First-principles data

DFT (r2SCAN) predicts that TiTaSi2 (Pm) (at 7.5 GPa) has an electronic density of states near the Fermi level (within about 0.4 eV) of 0.481 states/eV per atom.
DFT (PBE) predicts that Mg5Hg2SeTe6 (Imm2) has a direction-averaged hole mass mh (harmonic mean) of 0.494 m0.
In experiments on unstrained CaMg2Sb2 (P-3m1), the longitudinal speed of sound is 4.33 km/s (polycrystal) and the transverse speed of sound is 2.716 km/s (polycrystal). PET-OMAD-S (machine-learned potential) predicts that CaMg2Sb2 (P-3m1) (on the lattice of CaMg2Bi2) has a C44 of 23.06 GPa, a VRH Poisson's ratio of 0.204, a longitudinal wave velocity of the polycrystalline aggregate of 4.083 km/s, a transverse sound velocity vt of the polycrystalline aggregate of 2.489 km/s and a Debye temperature (elastic) of 265.0 K.
PET-MAD-S 1.6 (machine-learned potential) predicts that Sn2Ge2SSe3 (R-3m) has a lowest optical phonon frequency at Γ (imaginary shown as negative) of -101.6 cm-1.